Calculated properties

Q: What does PBE give for neutral interstitial N in Al7Ni (C2/m, monoclinic) (simulation box of 32 atoms)?
A: The near-Fermi-level density of states (DOS, window half-width ≈ 0.4 eV) is 0.360 states/eV per atom.

Q: What does PET-OMat-S (machine-learned potential) give for a Ba atom occupying a Na lattice site in LiNaNb2O6 (R3, rhombohedral) (1 out of 4)?
A: The substitutional energy is -1.2 eV.

Task: estimate the PBE result for an AuLi3(110) slab (Fm-3m, cubic) (13.2 Å thin film).
Answer: near-Fermi-level density of states (DOS, window half-width ≈ 0.2 eV) 0.350 states/eV per atom

Q: What does PBEsol give for a HfN3TiZr(010) slab (Imm2, orthorhombic) (6.7 Å thin film)?
A: The surface formation energy is 1.6 J/m².

Task: estimate the PBE result for CsScBrCl2 (P4/mmm).
Answer: near-Fermi-level density of states (DOS, window half-width ≈ 0.4 eV) 0.593 states/eV per atom, polycrystalline shear modulus in the Voigt-Reuss-Hill approximation 17.73 GPa, Young's modulus (Voigt–Reuss–Hill average) 44.71 GPa and highest Γ-point phonon frequency of the simulation cell 258.9 cm⁻¹

Task: estimate the PBEsol result for Sn3GeO8 (I-42m).
Answer: crystal density 7.080 g/cm3, average nearest-neighbour interatomic distance 1.940 Å, a-axis length 4.958 Å, cell length c 10.62 Å and mean nearest-neighbour (NN) distance of tin for a coordination number of 4 2.073 Å

Task: estimate the LDA result for an In atom occupying a Si lattice site (site 3 of 9) in GeSi9 (Cm, monoclinic) (1 out of 27) (remark: doubtful: it includes the strain energy of another functional's geometry).
Answer: substitutional energy 1.0 eV

Task: estimate the r2SCAN result for a sheet of BN (P-6m2) (1 layer).
Answer: theoretical E_g 5.2 eV
When BN (P-6m2) is measured, the optical gap is 5.83 eV (film, 1 layer, UV-vis absorption).

Q: What does PBE give for an iron monoboride(001) slab (Pnma, orthorhombic) (4.0 Å thin film)?
A: The near-Fermi-level density of states (DOS, window half-width ≈ 0.2 eV) is 0.388 states/eV per atom, the DOS spin polarization near E_F is -34.95 % and the max. atomic spin moment m_s is 2.323 μ_B.

Task: estimate the PBEsol result for MgCdZnO3 (Cm).
Answer: heat of formation -1.7 eV per atom

Task: estimate the PBEsol result for a HfO4Sn(010) slab (P2_1/c, monoclinic) (4.8 Å thin film).
Answer: valence band maximum below the vacuum level 7.8 eV

Task: estimate the PBEsol result for a cubic ClCsO4(001) slab (F-43m, cubic) (8.1 Å thin film).
Answer: electron affinity (EA) 1.4 eV